Calculated properties

Formula; Symmetry; System; Method; Remark; Result; experiment
SnO; Cmcm, No. 63; -; optB86b-vdW; -; "density 5.24 g/cm³; energy above competing phases 61 meV/atom"; SnO (tetragonal, P4/nmm): density = 6.446 g/cm³
CaNiSi2(111) surface; Cmcm, No. 63; non-spin-polarized; DFT-PBEsol; -; surface energy 1.4 J/m2; -
TiNbV2O9F; P4/n; -; r2SCAN+U+rVV10; -; formation energy -2.7 eV/atom; -
La11AgAl6B60; P4/mmm, No. 123; -; DFT (r2SCAN); -; "shear modulus 120 GPa; Young's modulus 288 GPa"; -
Pa5Co22Sn3; P3m1, No. 156; -; DFT (r2SCAN); -; formation energy -0.1 eV/atom; -
Be2SbI; Pna21, No. 33; -; DFT (r2SCAN); -; net magnetic moment 0.0 μB/atom; -
GeSi11C12(100) surface; Pm, No. 6; against: water; band alignment in G0W0 (on r2SCAN's bands); -; "ionisation energy by G0W0 6.51 eV; electron affinity by G0W0 3.07 eV; margin for making hydrogen at pH 7 by G0W0 0.96 eV; margin for making oxygen at pH 7 by G0W0 1.26 eV; limiting margin for splitting neutral water by G0W0 at the most stable face 0.96 eV"; -
Mg63Zn8GeN48; Cm, No. 8; -; DFT (r2SCAN); -; "density 3.11 g/cm³; energy above competing phases 79 meV/atom; cohesive energy 3.70 eV/atom"; -
Dy10TiSi9O34; Cm; -; DFT (r2SCAN); -; "shear modulus 57 GPa; Young's modulus 152 GPa"; -
Mo3OTe3; R-3, No. 148; -; DFT (r2SCAN); -; formation energy -0.5 eV/atom; -
BaLa9Ge2S8; R-3m, No. 166; -; DFT (r2SCAN); -; net magnetic moment 0.0 μB/atom; -
Ra4Hg4As; P-3m1, No. 164; -; r2SCAN+D4; -; net magnetic moment 0.0 μB/atom; -
Ag32SbO16N15S8; P1, No. 1; -; DFT (r2SCAN); -; formation energy 0.0 eV/atom; -
CsYZnTe3; Cmcm, No. 63; -; DD-r2SCANH with spin-orbit coupling; -; calculated band gap 2.4 eV; -
BaPb2O3; P-3, No. 147; -; vdW-DF-cx; -; volume 24 Å³/atom; -
CsSm2CuSe4; Cmcm, No. 63; -; r2SCAN+rVV10; -; volume 28 Å³/atom; volume = 27.88 Å³/atom (diffraction)
Hf4TaN5; I4/mmm; -; DFT (r2SCAN); -; formation energy -1.7 eV/atom; -
BeIn2S4(100) surface; I-4, No. 82; -; DFT (r2SCAN); -; ionization energy 6.5 eV; -
LiMgInF6; P321; -; DFT (r2SCAN); -; formation energy -3.2 eV/atom; -
TaNi; P4/nmm; (110) surface, no spin; DFT (r2SCAN); -; surface energy 2.6 J/m2; -
KBeN; Cmce; -; DFT (r2SCAN); -; "density 2.54 g/cm³; energy above competing phases 86 meV/atom; cohesive energy 3.77 eV/atom"; -
Ga4Ti7O16; R-3m, No. 166; -; DFT (r2SCAN); the magnetic order is undecided; "largest atomic moment 0.70 μB; magnetisation 0.00 T; size of the spin polarisation at Fermi level 0.00 %; lead of parallel spins over the best other order -3 meV per magnetic atom"; -
GaAl2Te3(130) surface; Cmc21, No. 36; -; r2SCAN+D4; -; surface energy 0.5 J/m2; -
LiBe2InTe4; Pc, No. 7; -; hybrid DFT (HSE06); -; formation energy -0.6 eV/atom; -